DFT results

HSE06 hybrid DFT run on Li₁₀N₃Br (P-6m2, No. 187), (0001) in-plane biaxial strain of +1% finished: calculated energy gap = 2.50 eV
PBEsol+DMFT run on Mn₄Zn₃GaGe₄ (Amm2, No. 38) finished: calculated energy gap = 0.00 eV
DSH+SOC run on LuMoO₄Cl (P-1, No. 2), (001) in-plane biaxial strain of +2% finished: calculated energy gap = 5.27 eV
M11 run on ScAl₂CNO (R-3m, No. 166), +3% [11-20] uniaxial strain (remark: doubtful: the k-mesh, or the interpolation on it, may be too coarse) finished: calculated energy gap = 7.56 eV
HSE06 hybrid DFT run on scheelite-type zirconium silicate, (001) in-plane biaxial strain of +2.4% finished: calculated energy gap = 5.82 eV [measured: unstrained ZrSiO4 (I41/amd): band gap = 7.1 eV (estimate from synchrotron-excited luminescence spectra)]
HSE06 hybrid DFT run on YScAl₂N₄ (R3m, No. 160), (10-10) in-plane biaxial strain of -1.6% finished: calculated energy gap = 1.23 eV
HSE06 hybrid DFT run on Hg₂Pb₅S₄Se₃ (R3m, No. 160) finished: calculated energy gap = 1.13 eV
HISS run on Ru₂GaP (P4/mmm, No. 123), with the lattice vectors of Ru₂AlP finished: calculated energy gap = 0.00 eV
HSE06 hybrid DFT run on Zn3Al3Sb2AsSe3 (Cm) finished: calculated energy gap = 1.41 eV
GW (G0W0 from HSE06) run on zirconium(IV) nitride (R-3m, No. 166), (0001) in-plane biaxial strain of -1.6% finished: calculated energy gap = 1.56 eV [measured: unstrained Zr3N4 (phase not stated): band gap = 2.2 eV (approximate value)]
r2SCAN meta-GGA run on ZrOsSi (P-62m, No. 189) finished: calculated energy gap = 0.00 eV [measured: ZrOsSi (Pnma): band gap = 0 eV (a metal, no gap)]
HSE06 hybrid DFT run on CaAu₂AgZn₂ (P-3m1, No. 164), (0001) in-plane biaxial strain of -2% finished: calculated energy gap = 0.00 eV
DD-RSH-CAM run on yttrium scandate (R32, No. 155) finished: calculated energy gap = 7.61 eV [measured: YScO3 (amorphous): band gap = 6.0 eV (film)]
r2SCAN+D3(BJ) run on LaY₂CuO₆ (Pm, No. 6) finished: calculated energy gap = 1.05 eV
SCAN run on L12 HfPt₃ finished: calculated energy gap = 0.00 eV
HSE06 hybrid DFT run on Zr₄GaN₃ (Pm-3m, No. 221) finished: calculated energy gap = 0.00 eV
HSE06 hybrid DFT run on LiHfIrSi (F-43m) finished: calculated energy gap = 2.48 eV
HSE06 hybrid DFT run on LaPtSb (F-43m, No. 216) finished: calculated energy gap = 0.81 eV
HSE06 hybrid DFT run on LaFe2C2 (I4/mmm), +1.5% biaxial strain in the (001) plane finished: calculated energy gap = 0.00 eV
HSE12 run on Cu₃AsSe₃S (R3m, No. 160) finished: calculated energy gap = 0.00 eV
DFT (PBEsol) run on PdCu₄In (Cmmm, No. 65) finished: calculated energy gap = 0.00 eV
HSE06 hybrid DFT run on Ga₃AlP₃Sb (R3m, No. 160) finished: calculated energy gap = 1.17 eV
MS1 run on NaAg₃TiSe₄ (P-43m, No. 215) finished: calculated energy gap = 1.49 eV
HSE06 hybrid DFT run on Ba2GaSn (Amm2) finished: calculated energy gap = 0.00 eV
HSE06 hybrid DFT run on ReNiPdSe₆ (P312, No. 149) finished: calculated energy gap = 0.00 eV
HSE06+D3 run on tetragonal H₄NBr finished: calculated energy gap = 5.67 eV
mBJ run on SnSi₅ (I-4m2, No. 119), external pressure of 4.5 GPa finished: calculated energy gap = 0.79 eV
HSE06 hybrid DFT run on Hf₃S₂SeTe₃ (R3, No. 146) (remark: doubtful) finished: calculated energy gap = 0.32 eV
MGGAC run on MgScNO (P4/mmm, No. 123), external pressure of 5 GPa finished: calculated energy gap = 1.56 eV
r2SCAN+D3(BJ) run on ZrPtSe₂Te₂ (Cm, No. 8) finished: calculated energy gap = 0.00 eV
HSE06 hybrid DFT run on Ba₃SrCa₄Sn₄ (Pm, No. 6) finished: calculated energy gap = 0.63 eV
DFT (PBEsol) run on Sr₂AsBr (R-3m, No. 166), (0001) in-plane biaxial strain of +2.4% finished: calculated energy gap = 1.34 eV